First-principles data

- Ag4Cu3Ni2 (C2/m): DFT (r2SCAN) density of states within about 0.4 eV of the Fermi level 0.557 states/eV per atom, energy of mixing from Ag4Cu5 and Ag4Ni5 in the C2/m structure 20.00 meV/atom
- ZnIn2Se4 (P-42m): DFT (LDA) energy of formation -0.56 eV per atom
- SnPd5Te2, neutral tellurium antisite on the palladium site (12-fold site) in a sheet, supercell size: 32 atoms, reference: pure elements: DFT (PBEsol) (remark: doubtful) defect formation energy 3.04 eV
- K2CaSn2S4 (C2/m), neutral Ca interstitial, 27-atom cell: hybrid DFT (HSE06) largest shift of a host atom 2.862 Å
- β-GaSe (P63/mmc), Na substituting for Se, 1 in 16: HSE06+D3(BJ) (remark: doubtful: it includes the strain energy of another functional's geometry) substitution energy 2.24 eV
- orthorhombic Sc3GeTe2(001) (Fddd), 6.0 Å thick: DFT (r2SCAN) density of states within about 0.2 eV of the Fermi level 0.544 states/eV per atom
- rhombohedral GaPdO2(11-20) (R-3m), 4.4 Å thick: hybrid DFT (HSE06) calculated band gap 0.00 eV
- tetragonal Zn2PdTa(110) (P4/mmm), 6.1 Å thick: DFT (PBEsol) surface energy 2.00 J/m²
- cubic Sb4SiS8 (F-43m): PBEsol+D3 energy of formation -0.42 eV per atom
- rhombohedral AlAg6(11-20) (R-3), 7.6 Å thick: MS0 work function 4.13 eV
- triclinic Ta2NbHfC4 (P-1): DFT (LDA) density of states within about 0.4 eV of the Fermi level 0.310 states/eV per atom
- rhombohedral ZnSiO3(11-20) (R3m), 11.0 Å thick: sX-LDA electron affinity 3.90 eV
- HfS2Cl2 (C2/m): MS2 hole mass (harmonic mean over directions) 2.741 m_e
- tetragonal Pt9MnSc2 (P4/mmm), neutral oxygen interstitial defect, 24-site supercell: DFT (PBEsol) density of states within about 0.4 eV of the Fermi level 0.675 states/eV per atom, spin polarisation near the Fermi level 13.13 %, net spin moment of the cell 8.435 μB, largest spin moment on one atom 3.751 μB
- Zr2Pt3Se10 (P-3m1), Cl substituting for Se (site 4 of 5), 1 in 30: HSE06+D3(BJ) density of states within about 0.4 eV of the Fermi level 0.142 states/eV per atom
- trigonal Al4Cu2Ni3Pt(11-20) (P3m1), 4.0 Å thick: DFT (r2SCAN) work function 4.65 eV
- monoclinic NbTa7C8 (P2/m), substitutional silicon on the carbon site (site 4 of 4), substitution level 1/16: DFT (r2SCAN) substitution energy 3.91 eV
- orthorhombic ZnCu2Sr2(100) (Immm), 8.5 Å thick: hybrid DFT (HSE06) calculated band gap 0.00 eV
- tetragonal In3Sc2La(101) (P4/mmm), 10.3 Å thick: DFT (PBEsol) work function 3.51 eV
- rhombohedral ZnYAsO(11-20) (R-3m), 9.8 Å thick: r2SCAN+D3(BJ)-ATM calculated smallest direct gap 1.333 eV [measured: bulk ZnYAsO (P4/nmm): band gap 1.9 eV (optical)]
- rhombohedral VMgN2(11-20) (R-3m), 8.7 Å thick: DFT (r2SCAN) surface energy 2.11 J/m²
- monoclinic HgCuF5 (C2/m), substitutional cadmium on the copper site, substitution level 1/4: DFT (r2SCAN) (remark: doubtful: the moment doesn't fit the electron count, so bands are partly filled on this k-mesh) net spin moment of the cell 1.859 μB, largest spin moment on one atom 1.090 μB
- CoCuSnBi (P3m1): r2SCAN+rVV10 volume 18.4 Å³ per atom
- Pt6Cu5As (Immm): DFT (r2SCAN) density of states within about 0.4 eV of the Fermi level 0.437 states/eV per atom